First-principles data

1. rock-salt lead(II) selenide, (111) in-plane biaxial strain of -2%: DFT (PBEsol) cell volume per atom 29.1 Å³/atom [observed: unstrained PbSe (Fm-3m): volume = 28.45 Å³/atom (120 K, diffraction)]
2. cubic perovskite barium hafnium sulfide: r2SCAN meta-GGA average electron effective mass 0.25 m_0
3. LaLuAl2O6 in Pmma, -2.4% biaxial strain in the (010) plane: SevenNet-0 (machine-learned potential) cell volume per atom 10.3 Å³/atom
4. disodium oxide in Pn$\bar{3}$m: HSE06 hybrid DFT calculated direct gap E$_{g}$,dir 1.811 eV
5. HfZr$_{2}$NbO$_{8}$ in Pmm2, ε_[100] = +3%, uniaxial: SCAN (remark: doubtful) DOS within ~0.4 eV of E$_{F}$ 0.255 states/eV per atom
6. GeBi$_{2}$Te$_{4}$, 2D sheet, uniaxial strain of +1% in the sheet plane, transverse to the shortest primitive vector: DFT (PBE) (remark: doubtful) valence band maximum below the vacuum level 4.64 eV
7. Ag$_{2}$AlInTe$_{4}$ in I$\bar{4}$, (001) in-plane biaxial strain of -1.6%: r2SCAN meta-GGA elastic strain energy 2.329 meV per atom, avg. in-plane stress (+ = tension) -0.724 GPa
8. VNbMo$_{2}$O$_{10}$ in P4mm: DFT (PBE) cell volume per atom 14.7 Å³/atom